We ran PBEsol on orthorhombic Nb3In (Cmcm) and found that its bulk resistivity at room temperature is 48.4 micro-ohm cm. When hexagonal Cu3Al (P63/mmc) is calculated with PBEsol, the bulk resistivity at room temperature is 4.3 micro-ohm cm. When tetragonal NbIn2 (P4/mmm) is calculated with PBEsol, the bulk resistivity at room temperature is 19.2 micro-ohm cm. We ran PBEsol on tetragonal BaAgSi3 (I4mm) and found that its bulk resistivity at room temperature is 17.3 micro-ohm cm. We ran PBEsol on titanium mononitride (TiN) (under biaxial strain of +2.4% in the (111) plane, other dimensions fixed) and found that its bulk resistivity at room temperature is 18.3 micro-ohm cm. Experimentally, unstrained TiN (fcc, Fm-3m) has a resistivity of 21.7 μΩ cm (293 K). We ran r2SCAN on cubic vanadium (V) (Im-3m) (remark: doubtful) and found that its bulk resistivity at room temperature is 30.6 micro-ohm cm. Experimentally, V (Im-3m) has a resistivity of 20 μΩ cm (293 K). We ran r2SCAN on cubic MgZrPdZn (F-43m) and found that its bulk resistivity at room temperature is 31.4 micro-ohm cm. When orthorhombic Cu2Pt (Cmcm) is calculated with r2SCAN, the bulk resistivity at room temperature is 3.4 micro-ohm cm. When orthorhombic HfZrC (Pmn21) is calculated with PBEsol, the bulk resistivity at room temperature is 24.2 micro-ohm cm. When ZrTiSi2 (P21/m) is calculated with r2SCAN, the bulk resistivity at room temperature is 22.1 micro-ohm cm. When monoclinic Mo3C2 (C2/m) is calculated with r2SCAN (remark: doubtful), the bulk resistivity at room temperature is 102.1 micro-ohm cm. As measured, Mo3C2 (phase not stated) has a resistivity of 49 μΩ cm (298 K). When rhombohedral Ru2Rh (R32) is calculated with r2SCAN, the bulk resistivity at room temperature is 10.9 micro-ohm cm. We ran r2SCAN on BaAgSn (Imm2) (remark: doubtful) and found that its bulk resistivity at room temperature is 56.9 micro-ohm cm. When ZrAu (P4/mmm) is calculated with PBEsol, the bulk resistivity at room temperature is 20.5 micro-ohm cm. We ran PBEsol on hexagonal HfGe (P63/mmc) (initial structure: wurtzite) (remark: doubtful) and found that its bulk resistivity at room temperature is 27.1 micro-ohm cm. In experiments on HfGe (Pnma), the resistivity is 160 μΩ cm (polycrystal, 293 K, four-probe). We ran PBEsol on cubic ScAgZnAl (F-43m) (same cell size and shape as ScCuZnAl) and found that its bulk resistivity at room temperature is 10.0 micro-ohm cm. When bcc potassium metal (+2% biaxial strain parallel to (001)) is calculated with PBEsol, the bulk resistivity at room temperature is 6.5 micro-ohm cm. When unstrained K (bcc, Im-3m) is measured, the resistivity is 7.19 μΩ cm (295 K). We ran PBEsol on orthorhombic TaWMoSi6 (Fmm2) and found that its bulk resistivity at room temperature is 18.8 micro-ohm cm. When cubic Y6Al2C (Fm-3m) (same cell size and shape as Y6Al2O) is calculated with PBEsol, the bulk resistivity at room temperature is 67.2 micro-ohm cm. When hexagonal MoCoP (P-62m) is calculated with PBEsol, the bulk resistivity at room temperature is 58.9 micro-ohm cm. We ran PBEsol on Sr2Au3Sn (R-3m) and found that its bulk resistivity at room temperature is 19.3 micro-ohm cm. We ran r2SCAN on tetragonal RuPt3 (P4/mmm) and found that its bulk resistivity at room temperature is 10.6 micro-ohm cm. We ran r2SCAN on orthorhombic Y2AgGe (Amm2) (same cell size and shape as Y2AgSi) and found that its bulk resistivity at room temperature is 43.0 micro-ohm cm. When hexagonal TiWRuC (P-6m2) is calculated with PBEsol, the bulk resistivity at room temperature is 33.0 micro-ohm cm.